[EAM (force field)] Ag5Cu4 [Fmm2]: volume = 14.8 Å³/atom
[DFT-r2SCAN] Ag4SnSb [P4/mmm]: volume = 20.4 Å³/atom
[SevenNet-0 (machine-learned potential)] ZrWGe [Pnma, no. 62] (remark: doubtful: it relaxed to a cell whose proportions differ from the given one's by over 8%): volume = 17.9 Å³/atom
[OFR2] Hg2MgZnSe4 [I-4, no. 82]: volume = 26.4 Å³/atom
[DFT-HSE06] Mg6SSe5 [C2/m, no. 12]: volume = 19.8 Å³/atom
[PET-OMAD-S (machine-learned potential)] Pd4CuAgSn8 [C2/m, no. 12]: volume = 21.0 Å³/atom
[DFT-r2SCAN] Ta8AgAu3 [P1, no. 1]: volume = 17.8 Å³/atom
[DFT-r2SCAN] ZnNbF6 [Immm, no. 71]: volume = 15.9 Å³/atom
[PET-OMat-S (machine-learned potential)] ZrTi3Ni8 [Immm, no. 71]: volume = 13.0 Å³/atom
[DFT-HSE06] Rb2AgLiTe2 [P-4m2, no. 115]: volume = 32.9 Å³/atom
[MACE-MPA-0 (machine-learned potential)] Pd4Au3In2 [C2/m, no. 12]: volume = 17.3 Å³/atom
[DFT-r2SCAN] TaZn8 [I4/mmm, no. 139]: volume = 14.4 Å³/atom
[MACE-MPA-0 (machine-learned potential)] Pt3Li [R-3m, no. 166]: volume = 14.4 Å³/atom
[r2SCAN+D3(BJ)] ScInAl [P-6m2]: volume = 20.0 Å³/atom
[DFT-r2SCAN] SrHfPd2 [P4/mmm, no. 123]: volume = 21.7 Å³/atom
[DFT-r2SCAN] LaBiO3 [Pnma, no. 62]: volume = 17.2 Å³/atom
[DFT-PBEsol] BaLuCuS3 [Cmcm, no. 63]: volume = 21.6 Å³/atom
[DFT-r2SCAN] Nb2O2F3 [C2/c, no. 15]: volume = 12.9 Å³/atom [expt.: volume 12.79 Å³/atom (296 K, diffraction)]
[DFT-PBEsol] rock-salt thorium(IV) carbide: volume = 18.5 Å³/atom
[DFT-r2SCAN] MgMnAu2 [P4/mmm, no. 123]: volume = 17.0 Å³/atom
[DFT-r2SCAN] NbMoCuAl3 [P6_3mc, no. 186]: volume = 14.5 Å³/atom
[PET-OMat-S (machine-learned potential)] Li2FeCoO4 [Imm2]: volume = 8.6 Å³/atom
[DFT-PBEsol] FeOsIn6 [Pmn2_1, no. 31]: volume = 21.3 Å³/atom
[DFT-PBEsol] Ti4Ir2Ru [P-1, no. 2]: volume = 14.5 Å³/atom